Calculated properties

Ca2MnO4 (Pbam); PBEsol (remark: without LO-TO splitting); ω$_{max}$(Γ): 651 1/cm
Ag6SnSb (P4/mmm), Cd substituting for Sn, 1 in 4; HSE06 (remark: doubtful); energy of substitution: -0.07 eV
YSc2N3 (Cmcm), As substituting for N (next to 2 Sc and 3 Y), 1 in 18; TASK; calculated largest spacing between adjacent energy levels near the Fermi level: 2.062 eV; calculated E$_{LUMO}$ − E$_{HOMO}$: 2.062 eV
Fe$_3$Al$_2$Si (P-3m1), substitutional zinc impurity at the silicon site, on 1 of 9 sublattice sites; BEEF-vdW; density of states within about 0.4 eV of the Fermi energy: 0.792 states/eV per atom; electron spin polarization in an energy window around E$_F$: -38.47 %; net μ$_{spin}$ per cell: 11.67 Bohr magnetons; max. atomic spin moment m$_s$: 1.308 Bohr magnetons
Ti$_2$HgBr$_4$ (C2/m); PBEsol+DMFT; largest persistent d-electron local moment in the paramagnet: 0.230 Bohr magnetons; largest instantaneous d-shell moment m$_{inst}$: 1.605 Bohr magnetons
Mn$_2$CoZn (F-43m); PBEsol (remark: doubtful); density of states within about 0.2 eV of the Fermi energy: 0.776 states/eV per atom; average Fermi velocity: 1.982 10⁵ m/s; electron spin polarization in an energy window around E$_F$: 79.51 %; Voigt–Reuss–Hill shear modulus: 73.69 GPa; VRH-averaged elastic modulus E: 191.6 GPa; C$_{11}$: 201.6 GPa
TlZnCl$_3$ (Cc), neutral vacancy on the chlorine sublattice (site 3 of 3), supercell of 30 atoms; DD-PBE0 (remark: doubtful); calculated largest spacing between adjacent energy levels near the Fermi level: 3.130 eV
BaP$_3$ (P2$_1$/c), substitutional potassium impurity at the barium site, on 1 of 8 sublattice sites; optB88-vdW (remark: doubtful: it includes the strain energy of another functional's geometry); energy of substitution: 2.13 eV
Sr3ZrAl2O9 (P-3m1), Zn substituting for Al, 1 in 4; HSE06; energy of substitution: 7.36 eV
alpha-rubidium azide, substitutional sodium impurity at the rubidium site, on 1 of 8 sublattice sites; LDA (remark: doubtful: it includes the strain energy of another functional's geometry); energy of substitution: 0.59 eV
Zn$_3$Se$_2$Te (I-4m2), substitutional sulfur impurity at the selenium site, on 1 of 10 sublattice sites; DD-PBE0; calculated largest spacing between adjacent energy levels near the Fermi level: 1.983 eV; calculated E$_{LUMO}$ − E$_{HOMO}$: 1.983 eV
AgNiPd3Sn (R3m); r2SCAN; theoretical density: 10.35 g/cm³; mean nearest-neighbor separation: 2.609 angstrom; lattice parameter a: 5.385 angstrom; c: 11.59 angstrom; Ni–neighbour distance averaged over the 6 closest atoms: 2.479 angstrom; Pd–neighbour distance averaged over the 6 closest atoms: 2.622 angstrom
PdAu$_2$Al$_6$ (Immm), (100) face, 6.3 Å thick layer; PBEsol (remark: doubtful); density of states within about 0.2 eV of the Fermi energy: 0.344 states/eV per atom
Ge9C (Imm2); HSE06; density of states within about 0.2 eV of the Fermi energy: 0.020 states/eV per atom
NpSeO$_5$, substitutional nitrogen impurity at the oxygen site (site 3 of 3) in a sheet, 5% N-doped; HSE06; calculated E$_{LUMO}$ − E$_{HOMO}$: 2.540 eV; net μ$_{spin}$ per cell: 3 Bohr magnetons; max. atomic spin moment m$_s$: 1.113 Bohr magnetons
TaNb$_2$O$_6$ (P4$_2$/mnm), (101) face, 8.6 Å thick layer; HSE06 (remark: doubtful: it includes the strain energy of another functional's geometry); surface energy σ: 1.50 J m-2
L21 MnCo$_2$Al, substitutional copper impurity at the manganese site, on 1 of 8 sublattice sites; MACE-MPA-0 (machine-learned potential); energy of substitution: 0.84 eV
Sc3MnC3 (Cmcm), (001) surface, 4.7 Å film; r2SCAN; density of states within about 0.2 eV of the Fermi energy: 0.750 states/eV per atom
Y$_6$NiIn$_2$ (P-62m), substitutional zirconium impurity at the yttrium site (14-fold site), on 1 of 18 sublattice sites; r2SCAN; lattice parameter a: 8.724 angstrom; c: 3.741 angstrom; ⟨d$_{NN}$⟩ (dopant site, 2-fold coordination): 2.550 angstrom; volume change per atom: -1.193 %
Ta$_6$Nb$_5$ (C2/m); HSE06 (remark: doubtful: it includes the strain energy of another functional's geometry); ΔE$_f$: 0.00 eV per atom
VPt$_4$Ni$_3$ (I4/mmm), neutral interstitial hydrogen, supercell of 32 atoms; HSE06 (remark: doubtful); net μ$_{spin}$ per cell: 19.96 Bohr magnetons
SrLaIn, (10-10) film, about 10 Å thick, with Nd for the outermost La; PBEsol; mean nearest-neighbor separation: 3.298 angstrom; vertical distance between the top and bottom atoms: 8.345 angstrom; substituent–host NN distance in the slab: 3.267 angstrom
ordered MgS$_{0.5}$Se$_{0.5}$ (I-42d), substitutional iodine impurity at the sulfur site, 6.25% I-doped; rVV10; calculated largest spacing between adjacent energy levels near the Fermi level: 2.715 eV; calculated E$_{LUMO}$ − E$_{HOMO}$: 0.000 eV
Be$_2$Y$_2$SiO$_7$ (P-42$_1$m), (100) face, 3.6 Å thick layer; HISS; calculated smallest direct gap: 6.036 eV
LaIrSn (P-62m), (10-10) surface, 6.4 Å film; r2SCAN; E$_{vac}$ − E$_F$: 2.42 eV
lanthanum orthoniobate (LaNbO$_4$) (Cmc2$_1$), (010) face, 14.6 Å thick layer; r2SCAN; VBM depth below vacuum: 6.52 eV
AgCd$_2$GaS$_4$ (Pmn2$_1$), substitutional germanium impurity at the sulfur site (site 1 of 3), on 1 of 16 sublattice sites; PBEsol (remark: doubtful); calculated largest spacing between adjacent energy levels near the Fermi level: 0.213 eV [observed: undoped AgCd2GaS4 (Pmn21): band gap 2.28 eV (single crystal, 297 K, optical absorption edge)]
MnRh5In4 (P4/mmm), (110) surface, 4.5 Å film; HSE03 (remark: doubtful); E$_{vac}$ − E$_F$: 4.41 eV
La$_3$RhPt$_2$In$_3$ (P-62m); vdW-DF3-opt2; calculated E$_{gap}$: 0.00 eV
Sr2Pt2In (C2/c), (010) surface, 5.9 Å film; GAM (remark: doubtful: it includes the strain energy of another functional's geometry); surface energy σ: 0.75 J m-2
ScBi$_4$SbTe$_9$ (Cm), 2D slab, 1L; r²SCAN+D3(BJ); ΔE$_f$: -0.37 eV per atom
B2 DyAl; HSEsol; net spin moment: 2.48 μB per atom